First-principles data

AM05 run on monoclinic LiMoN2 [Cm, monoclinic], Ru incorporated on the Mo sublattice (RuMo), (10-10) biaxial strain ε∥ = +2% (ordered-cell indexing), 11.1% Ru (remark: doubtful) finished: density of states N(E) averaged over approximately EF ± 0.4 eV = 0.390 states/eV per atom
WC run on orthorhombic ZrTiSi2 [Pmn2_1, orthorhombic], (1 0 0) facet, 5.6 Å thick film finished: density of states N(E) averaged over approximately EF ± 0.2 eV = 0.543 states/eV per atom
PBEsol run on tetragonal FeNi2Ge [P4/mmm, tetragonal], Bi incorporated on the Ge sublattice (BiGe), 12.5% Bi substitution (remark: not the ground state) finished: density of states N(E) averaged over approximately EF ± 0.4 eV = 0.895 states/eV per atom, spin polarization near EF = -49.67 %, net spin magnetization integrated over the cell = 18.39 μB, maximum spin magnetic moment on a single atom = 2.125 μB
PBE0 run on tetragonal sodium lanthanum titanate [I-42m, tetragonal] finished: computed largest eigenvalue gap in the neighborhood of the Fermi level = 4.287 eV, computed HOMO-LUMO energy gap ΔEHL = 4.287 eV
LDA run on trigonal TaNbCN [P3m1, trigonal], (11-20) facet, 7.5 Å thick film (remark: doubtful: it includes the strain energy of another functional's geometry) finished: γ_surf = 3.7 J m-2
LDA run on monoclinic yttrium orthoniobate [P2/c, monoclinic], (0 0 1) facet, 10.5 Å thick film finished: ionization potential (IP) = 7.3 eV
PBE+D3(BJ) run on MoSSe [C2/m] finished: computed band gap = 0.7 eV; vs experimental value: MoSSe (P3m1): optical gap 1.68 eV (film, 1 layer, photoluminescence)
PBE run on W2MoS4Se2, sheet (remark: doubtful) finished: CBM depth below vacuum = 4.1 eV
PBEsol run on trigonal Ag2In3 [P-3m1, trigonal], (0001) facet, 11.7 Å thick film (remark: doubtful) finished: density of states N(E) averaged over approximately EF ± 0.2 eV = 0.520 states/eV per atom
LDA run on monoclinic In4GaAs2Sb3 [Cm, monoclinic], neutral In-on-As antisite (InAs) (site 2 of 2), 30-atom supercell finished: computed HOMO-LUMO energy gap ΔEHL = 0.000 eV
rev-vdW-DF2 run on orthorhombic ruthenium ditelluride finished: computed direct gap Eg,dir = 1.108 eV
PBE run on monoclinic NaLiTaNbO6 [C2, monoclinic] finished: formation energy from the elements = -2.6 eV atom⁻¹
PBEsol run on trigonal ZrTi2N3 [P-3m1, trigonal], (10-10) facet, 5.3 Å thick film finished: γ_surf = 3.0 J m-2
PET-OMat-S (machine-learned potential) run on monoclinic HfSnSe2Te2 [Pm, monoclinic], sheet, 1L (remark: doubtful: it includes the strain energy of another functional's geometry) finished: formation energy from the elements = -0.6 eV atom⁻¹
PBE+D3(BJ) run on trigonal Mo2SSe3 [P3m1, trigonal], Sb incorporated on the Se sublattice (SbSe) (site 3 of 3), 1/12 substitution (remark: doubtful) finished: net spin magnetization integrated over the cell = 0.474 μB, maximum spin magnetic moment on a single atom = 0.058 μB
PBEsol run on beta-MoGe2 [I4/mmm], (110) surface, 9.4 Å film (remark: doubtful: it includes the strain energy of another functional's geometry) finished: γ_surf = 1.9 J m-2
PBE run on monoclinic Hf5NbC6 [C2/m, monoclinic] finished: formation energy from the elements = -1.0 eV atom⁻¹
LDA run on tetragonal Ga2Al2P3N [I-42m, tetragonal] finished: conduction-band effective mass = 0.20 mₑ
PET-OMat-S (machine-learned potential) run on rhombohedral AuAg6 [R-3, rhombohedral], (11-20) facet, 11.4 Å thick film finished: γ_surf = 0.8 J m-2
PBEsol run on AuAg [R-3m], neutral Ag-on-Au antisite, 32-atom cell, Ag-rich (remark: doubtful: it includes the strain energy of another functional's geometry) finished: formation enthalpy = 0.0 eV
LDA run on orthorhombic TiCoNi2Si2 [Pmc2_1, orthorhombic], neutral vacant Si site (VSi) (next to 1 Co, 4 Ni and 4 Ti), 24-atom cell, chemical potentials of the pure elements finished: formation enthalpy = 2.7 eV
PET-MAD-S 1.6 (machine-learned potential) run on fcc metallic lead finished: average volume per atom = 31 Å3/atom; vs experimental value: volume 30.32 Å³/atom (diffraction)
r2SCAN run on tetragonal strontium tin oxide [I4/mcm, tetragonal] finished: lattice parameter a = 5.685 Å, c-axis lattice parameter = 8.241 Å, D_calc = 6.342 g/cc, ⟨dNN⟩ = 2.165 Å, mean Sn–neighbor distance (6 nearest neighbors) = 2.056 Å; vs experimental value: SrSnO3 (perovskite, Pnma): density 6.434 g/cm³ (from unit-cell volume)
SevenNet-l3i5 (machine-learned potential) run on CdInGaSe4 [I-4] finished: average volume per atom = 29 Å3/atom
PBEsol run on triclinic Al3GaTeSeS2 [P1, triclinic] finished: mh* (harmonic average over directions) = 0.882 mₑ, E_mix (ref. Al4TeSeS2 and Ga4TeSeS2, both Pm) = -11.86 meV per atom
PBEsol run on monoclinic Fe2Ni3Al5 [C2/m, monoclinic], (0 1 0) facet, 7.9 Å thick film (remark: doubtful) finished: density of states N(E) averaged over approximately EF ± 0.2 eV = 0.803 states/eV per atom
LDA run on MgAl5, (010) film, about 7 Å thick ({110} on the underlying cubic axes), with Zn for the outermost Al (remark: doubtful) finished: density of states N(E) averaged over approximately EF ± 0.2 eV = 0.265 states/eV per atom
r2SCAN run on monoclinic TaWGe2Si2 [Cm, monoclinic] finished: average volume per atom = 15 Å3/atom
LDA run on triclinic magnesium metatitanate [P-1, triclinic] finished: computed largest eigenvalue gap in the neighborhood of the Fermi level = 3.434 eV, computed HOMO-LUMO energy gap ΔEHL = 3.434 eV; vs experimental value: MgTiO3 (geikielite, R-3): band gap 3.7 eV
PBE run on phi-AgIn2 [I4/mcm, tetragonal], (1 0 1) facet, 8.9 Å thick film finished: computed band gap = 0.0 eV; vs experimental value: bulk AgIn2 (C16, I4/mcm): band gap 0 eV (a metal, no gap)
HSE06@PBE run on monoclinic Ga4Se3S [Cm, monoclinic], sheet, 1L (remark: doubtful) finished: ionization potential (IP) = 6.3 eV
r2SCAN+rVV10 run on orthorhombic HfTiN [Cmmm, orthorhombic], (0 1 0) facet, 14.9 Å thick film (remark: doubtful: it includes the strain energy of another functional's geometry) finished: γ_surf = 3.1 J m-2